DFT results

According to LDA, trigonal SnSi<sub>2</sub>CGe<sub>2</sub> [P3m1, trigonal] (2 GPa) has a computed band gap of 0.00 eV.

At the r2SCAN level, InAgO [P-42m] shows a computed band gap of 0.00 eV.

According to PBEsol, tetragonal ZnCdEu<sub>2</sub> [P4/mmm, tetragonal] (3 GPa) has a computed band gap of 0.00 eV.

At the PBE level, trigonal GaScN<sub>2</sub> [P3m1, trigonal] shows a computed band gap of 2.05 eV.

According to r2SCAN, triclinic Zn<sub>2</sub>Mg<sub>2</sub>S<sub>3</sub>Se [P1, triclinic] (Cm ordered phase, 58% dissimilar pairs) has a computed band gap of 2.91 eV.

At the PBE level, monoclinic Nb<sub>8</sub>AsP<sub>7</sub> [C2, monoclinic] (uniaxial strain ∥ [100]: +1.5%, transverse dimensions constant) shows a computed band gap of 0.00 eV.

At the PBEsol+D3(BJ) level, spinel Ga<sub>2</sub>MgO<sub>4</sub> [Fd-3m, cubic] (6 GPa) shows a computed band gap of 3.54 eV.

At the r2SCAN level, WO3 [P-421m] shows a computed band gap of 1.65 eV. When WO3 (phase not stated) is measured, the band gap is 2.7 eV (indirect, approximate).

According to rSCAN, trigonal Sn<sub>2</sub>Ge<sub>3</sub>Si<sub>7</sub> [P3m1, trigonal] has a computed band gap of 0.00 eV.

According to PBEsol, orthorhombic SnHfO<sub>4</sub> [Pnc2, orthorhombic] has a computed band gap of 2.99 eV.

According to HSE06, tetragonal La<sub>2</sub>O<sub>2</sub>Te [I4/mmm, tetragonal] (+2% biaxial strain in (001), no Poisson relaxation) has a computed band gap of 2.76 eV.

According to PBEsol, orthorhombic TiO<sub>2</sub> [Pca2<sub>1</sub>, orthorhombic] (in the HfO<sub>2</sub> lattice) has a computed band gap of 2.06 eV. Experimentally, unstrained TiO2 (tetragonal) has a band gap of 3.1 eV.

At the LDA level, orthorhombic Cd<sub>2</sub>Ca [Imma, orthorhombic] shows a computed band gap of 0.00 eV.

According to GLLB-SC, tetragonal AlPO<sub>4</sub> [I-4, tetragonal] (+1.2% axial strain in the [110] direction) has a computed band gap of 10.25 eV. In the lab, unstrained AlPO4 (phase not stated) shows an optical gap of 8.1 eV.

At the LDA level, hexagonal VSnS<sub>2</sub>Te<sub>2</sub> [P-6m2, hexagonal] shows a computed band gap of 0.00 eV.

At the PBE level, tetragonal Al<sub>5</sub>Cu<sub>3</sub>Ni<sub>2</sub> [P4/mmm, tetragonal] shows a computed band gap of 0.00 eV.

According to HSE06@PBE, a sheet of HfZrSe4 (+2.4% biaxial strain in its plane) has a computed band gap of 1.58 eV.

According to PBEsol, trigonal HgCd<sub>2</sub>Te<sub>3</sub> [P3m1, trigonal] (shear strain of +1.5% between the [1-100] and [11-20] directions) has a computed band gap of 0.00 eV.

According to HSE06@PBE, Si5Ge7 [Cm] has a computed band gap of 0.77 eV.

According to HSE06, orthorhombic Ca<sub>3</sub>PSb [Pmm2, orthorhombic] (remark: doubtful: the step to a band edge, which was taken from another method's bands, may not hold here) has a computed band gap of 0.85 eV.

At the PBE+U level, Hf2ZrTiO8 [Pmm2] (at 4.5 GPa) shows a computed band gap of 3.08 eV.

At the PBEsol level, tetragonal Li<sub>3</sub>PS<sub>4</sub> [I-42m, tetragonal] (uniaxial strain ∥ [110]: +2%, transverse dimensions constant) shows a computed band gap of 2.76 eV.

According to PBE, CdZn3S2Te2 [Cmm2] (+1% biaxial strain in the (010) plane) has a computed band gap of 0.75 eV.

At the PBEsol level, Cu2In2S3Se [C2] (-0.5% uniaxial strain along [010]) (remark: doubtful: the gap is so narrow that the bands may be crossed or inverted) shows a computed band gap of 0.04 eV. In experiments on CuInSe0.5S1.5 (alloy, I-42d), the band gap is 1.33 eV (film, 295 K, optical transmission).